Calculated properties

PBEsol predicts that AlI4Li (I-4, No. 82) (-1% isotropic strain within the (100) plane) has a volume of 38.7 Å³ per atom.
PBEsol gives Cs2ScAlTe4 (C2) a bulk modulus of 12 GPa.
PET-OMAD-S (machine-learned potential) predicts that AuY (Cmcm, No. 63) has a volume of 23.0 Å³ per atom. Experimentally, AuY (Pm-3m) has a volume of 22.54 Å³/atom (diffraction).
PBEsol predicts that CaGePt (Imm2, No. 44) has a density of states within about 0.2 eV of the Fermi level of 0.368 states/eV per atom, a shear modulus (Hill average) of 42.86 GPa, a Young's modulus (Hill average) of 112.4 GPa, a Poisson's ratio (Hill average) of 0.311, a longitudinal speed of sound in a polycrystal of 4.211 km/s and a transverse speed of sound in a polycrystal of 2.206 km/s.
PBEsol gives Ni4Sb4Ti2Zr (I-42m, No. 121) (shear strain of +1.5% between the [100] and [001] directions) an energy relative to the unstrained cell of 0.833 meV/atom and a shear stress of 0.959 GPa.
HSE06 predicts that LiBaP (P4/nmm) (on the lattice of LiBaAs) has a mean distance to the nearest neighbour of 2.918 Å and a mean distance from the P site to its 4 nearest neighbours of 2.754 Å.
LDA predicts that BaCdO8S2 (R-3, No. 148) has a mean electron mass of 0.61 electron masses.
PBEsol+U predicts that AgCuGa2O4 (P-6m2, No. 187) (at 4.5 GPa) (remark: without LO-TO splitting) has a top optical phonon of 742 cm⁻¹.
revTPSS gives Ba3GaO (Pm-3m, No. 221) a density of states within about 0.2 eV of the Fermi level of 0.984 states/eV per atom.
HSE06 predicts that monoclinic wolframite-type CuO4W (remark: not the ground state) has a theoretical band gap of 3.12 eV. Measurements on CuO4W (phase not stated) find a band gap of 2.3 eV (approximate, n-type).
MEAM (force field) predicts that L12 MnNi3 (Pm-3m, No. 221) (+2% [001] uniaxial strain, lateral dimensions fixed) has an energy relative to the unstrained cell of 3.244 meV/atom and a uniaxial stress, positive in tension of 4.527 GPa.
LDA gives MgS (P42/mnm, No. 136) a volume of 22.9 Å³ per atom. When MgS (Fm-3m) is measured, the volume is 17.61 Å³/atom (diffraction).
r2SCAN gives AsGa2N (P3m1, No. 156) (+0.5% isotropic strain within the (0001) plane) a volume of 16.8 Å³ per atom.
PBEsol gives CaMoN2 (P63/mmc, No. 194) an energy of formation of -1.09 eV per atom.
r2SCAN+D3(BJ) predicts that Ga2N7Sc2Y3 (I4/mmm, No. 139) (lattice fixed to that of Y3Sc2In2N7) has a theoretical smallest direct gap of 0.552 eV.
HSE06+D3 predicts that F2O (I41/amd, No. 141) (remark: doubtful: two programs disagree under rVV10) has a lattice constant a of 7.291 Å, a lattice constant c of 7.798 Å, a mean distance to the nearest neighbour of 1.392 Å, a shortest distance from F to its first shell of neighbours of 1.392 Å and a longest distance from F to its first shell of neighbours of 1.392 Å.
r2SCAN predicts that MgP4 (P21/c, No. 14) has an energy of formation of -0.40 eV per atom.
PBEsol predicts that MgZnTe2 (I-42d) (-0.5% biaxial strain in the (110) plane) has a volume of 30.4 Å³ per atom.
LDA gives Cu2IrZn (I4/mmm, No. 139) a density of states within about 0.2 eV of the Fermi level of 0.602 states/eV per atom and a mean Fermi velocity of 3.997 10⁵ m/s.
vdW-DF2 predicts that LaPSeSr (R3m, No. 160) (+0.8% isotropic strain within the (0001) plane) has an energy relative to the unstrained cell of 1.195 meV/atom and a mean in-plane stress, positive in tension of 0.749 GPa.
LDA predicts that GeInZn5 (P4/mmm, No. 123) (remark: doubtful: it includes the strain energy of another functional's geometry) has an energy of formation of 0.16 eV per atom.
r2SCANh predicts that AlNbO4 (F-43m) has a theoretical smallest direct gap of 6.467 eV.
HSE06 gives stannite CdCu2GeTe4 (-0.8% uniaxial deformation along [001]) a theoretical band gap of 0.74 eV.
LDA predicts that Cr4NbTi (F-43m, No. 216) has an energy of formation of -0.10 eV per atom.